YMoN3 (Pna21) by r2SCAN+rVV10 -> formation energy per atom -1.14 eV atom⁻¹
triclinic AgSnF$_6$ (P-1) by HSEsol -> magnetization M 0.00 Bohr magnetons per atom
monoclinic Fe$_3$Co$_7$ (C2/m) by PBEsol -> mean current spin polarization ⟨P⟩ (e-ph scattering only) 96 %, maximum spin polarization of the phonon-limited current over all directions 96 %, absolute value of the average spin polarisation of the phonon-limited current 96 %, phonon-limited resistivity along the most conductive direction at 300 K 3.28 uOhm cm
CsCl-type ScPd by r2SCAN -> ρ$_{ph}$(300 K) along the best-conducting direction (r2SCAN, SOC-corrected where applicable) 10.77 uOhm cm
AgMnVO4 (Pnma) by r2SCAN+U -> magnetization M 0.00 Bohr magnetons per atom
YMoF6 (R-3) by r2SCAN+U -> shear modulus 14 GPa, Young's modulus (Y) 23 GPa
TiNbCu (P4/nmm) by r2SCAN -> mean interband contribution to Im ε between 800 and 2500 nm 38.2, volume-normalized absorption cross-section of a small spherical particle in water, averaged over λ = 700–1350 nm 3.8 μm² per μm³, volume-normalized absorption cross-section of a small spherical particle in water, averaged over λ = 400–700 nm 12.7 μm² per μm³
monoclinic SrCr$_2$O$_6$ (C2/m) by r2SCAN+U -> formation energy per atom -2.15 eV atom⁻¹
Mg3HgTe4 (P-43m) by HSEsol -> theoretical band-gap energy 1.97 eV
MgHg2Cd2Te5 (R3m) by r2SCAN+rVV10 -> theoretical density 6.22 g/cm3, decomposition energy ΔE$_d$ (compound minus competing phases) 4 meV per atom, energy of cohesion 2.32 eV atom⁻¹
monoclinic Tl$_3$SbBr$_6$ (P2$_1$/c) by an independent-particle absorption spectrum (r2SCAN, shifted to HSE06's gap) -> theoretical absorption onset offset E$_{onset}$ − E$_g$ 0.13 eV, Δn(589 nm) 0.116, refractive index at 589 nm 2.50
orthorhombic PrScS$_3$ (Pnma) by r2SCAN+rVV10 -> largest principal value of the r2SCAN BTE lattice thermal conductivity tensor at 300 K 3.18 W m-1 K-1
cubic ordered Mg$_{0.75}$Hg$_{0.25}$Se (P-43m) by an independent-particle absorption spectrum (r2SCAN+rVV10, shifted to HSE06's gap) -> photon energy at which the absorption coefficient reaches 1 μm⁻¹ 2.35 eV, long-wavelength birefringence in the independent-particle approximation 0.000, difference in optical absorption threshold between polarizations 0.00 eV, zero-frequency IPA refractive index n(0) 2.30, high-frequency dielectric constant ε$_∞$ in the independent-particle approximation 5.29, theoretical absorption onset offset E$_{onset}$ − E$_g$ 0.02 eV
triclinic SbAs$_3$Se$_6$ (P-1) by HSE06 -> theoretical min. direct gap 2.00 eV, theoretical E$_g$ (with SOC) 1.82 eV
Bi4GeTe7 (P-3m1) by r2SCAN+rVV10 -> formation energy per atom -0.23 eV atom⁻¹ [measured: formation enthalpy = -191 kJ/mol (quantitative DTA)]
trigonal Ti$_3$TaGe$_2$C$_2$ (P3m1) by r2SCAN -> magnetization M 0.00 Bohr magnetons per atom
monoclinic Cu$_2$MgSiSe$_3$S (Cm) by DD-r2SCANH with spin-orbit coupling -> bandgap difference (lowest direct − fundamental, DD-r2SCANH) 0.00 eV
Sc7Al3 (Immm), (013) surface by r2SCAN -> work function Φ 3.09 eV
rhombohedral Ca$_2$AsI (R-3m) by r2SCAN -> formation energy per atom -1.65 eV atom⁻¹
tetragonal Cu$_2$InGaS$_4$ (I-4) by r2SCAN -> theoretical density 4.59 g/cm3, decomposition energy ΔE$_d$ (compound minus competing phases) 4 meV per atom, energy of cohesion 3.78 eV atom⁻¹
orthorhombic CuMnVO$_4$ (Cmcm) by r2SCAN+U -> shear modulus 43 GPa, Young's modulus (Y) 116 GPa
trigonal Ti$_3$Pt$_2$Zn (01-12) surface (P-3m1) by r2SCAN -> surface energy per unit area 1.92 J/m^2
Ti8C5 (R-3m) by r2SCAN -> electron-phonon resistivity at 300 K 43.5 uOhm cm
monoclinic MgMnGe$_2$O$_6$ (C2/c) by r2SCAN+U -> shear modulus 62 GPa, Young's modulus (Y) 160 GPa
cubic LaPt$_4$In (F-43m) by r2SCAN, with independent particles -> optical constant k of the film at 193 nm 2.15, film n at 193 nm 1.67, thickness needed to block 193 nm light to OD 3 50 nm
Ba3Pd2Au3 (P-62m) by r2SCAN -> volume 30.1 Å³/atom
CaCd2ZnSe4 (I-4), (110) surface by r2SCAN+rVV10 -> surface energy per unit area 0.50 J/m^2
rhombohedral ZnGaPS (R3m), temperature: 600, bands: hse06, carriers: electrons, doping: 19 by AMSET without the carriers' screening of phonons (r2SCAN's bands fitted to HSE06's, with spin-orbit coupling) -> AMSET thermopower at n = 10¹⁹ cm⁻³ and T = 600 K -367 uV/K, peak n-type thermoelectric power factor S²σ at 600 K from AMSET 26.4 μW/(cm K²), maximum n-type power factor along the best axis at 600 K (AMSET) 27.9 μW/(cm K²), ratio of the maximum n-type power factor along the best axis to the worst-axis power factor at the same carrier concentration (AMSET, 600 K) 1.1, zT_max (n-type, 600 K, assumed κ$_{lat}$) 0.78
orthorhombic SrNi$_2$P$_4$ (111) surface (Fddd), no spin by r2SCAN -> work function Φ 3.28 eV
CaSc2O4 (Pnma) by strained cells' stresses (r2SCAN) -> AMSET input longitudinal modulus 281 GPa
orthorhombic GdCrO$_3$ by r2SCAN (remark: the magnetic order is undecided) -> largest atom-resolved magnetic moment 6.85 μB, μ$_{0M}$ 0.00 T, ferromagnetic stabilization energy relative to the lowest competing magnetic order -31 meV per magnetic atom
B-type Y$_2$O$_3$ by r2SCAN -> theoretical density 5.45 g/cm3, decomposition energy ΔE$_d$ (compound minus competing phases) 34 meV per atom, energy of cohesion 7.19 eV atom⁻¹ [measured: density = 5.43 g/cm³ (monoclinic); Y2O3 (cubic, Ia-3): cohesive energy = 7.2726 eV per atom (0 K)]